First-principles data

tetragonal PbSnTe$_2$(110) slab [P4/mmm], t$_{film}$ = 12.7 Å
functional: r²SCAN
mean nearest-neighbor separation: 2.996 Å
distance between the top and bottom atomic planes of the slab: 9.891 Å
closest atom–atom distance: 2.929 Å

trigonal SnCSi [P3m1], neutral V$_{C}$ (next to 1 Si), 24 atoms/cell
functional: PBEsol
calculated ε(lowest unoccupied) − ε(highest occupied): 0.000 eV

rhombohedral ordered MgAl$_{0.75}$In$_{0.25}$ [R$\bar{3}$m]
functional: PET-MAD-S 1.6 (machine-learned potential)
compression modulus: 51 GPa

trirutile-type MgTa$_2$O$_6$, Ti$_{Ta}$, 1 out of 8
functional: r²SCAN
calculated widest gap in the density of states around E$_F$: 3.186 eV
calculated ε(lowest unoccupied) − ε(highest occupied): 0.000 eV
experimental value: MgTa2O6 (P42/mnm): optical gap 4.28 eV (at an unstated temperature, from the absorption edge in transmission, on a single crystal)

tetragonal CuO(101) slab [P4$_2$/mmc], t$_{film}$ = 7.7 Å
functional: PBE+U
density of states within about 0.2 eV of the Fermi energy: 0.632 states/eV per atom

tetragonal SiS$_2$(110) slab, t$_{film}$ = 11.4 Å
functional: MS2
remark: doubtful: it includes the strain energy of another functional's geometry
surface energy per unit area: 0.70 J/m2

monoclinic AgAlCl$_4$ [C2/m], free-standing 2D crystal, 1L
functional: PBE+D3(BJ)
ΔH$_f$: -1.16 eV per atom

tetragonal Ta$_2$Si [I4/mcm], As$_{Si}$, 12.5% As doping
functional: r²SCAN
density of states within about 0.4 eV of the Fermi energy: 0.550 states/eV per atom

monoclinic ordered Sn$_{0.25}$Ge$_{0.125}$Si$_{0.625}$ [Cm]
functional: r²SCAN
remark: doubtful: it includes the strain energy of another functional's geometry
ΔH$_f$: 0.13 eV per atom

monoclinic SrHfZn$_4$Sb$_4$ [P2/m]
functional: PBEsol
average distance between Zn and its 6 nearest neighbours: 2.795 Å

C40 NbSi$_2$
functional: PBEsol
volume: 14.4 Å³ per atom
experimental value: volume 14.60 Å³/atom (diffraction)

orthorhombic NbW$_2$MoSe$_8$ [Pmm2], neutral Se$_{W}$ (site 1 of 2), pure-element reservoirs, 24-atom supercell
functional: LDA
remark: doubtful: it includes the strain energy of another functional's geometry
defect formation enthalpy ΔH$_f$: 3.62 eV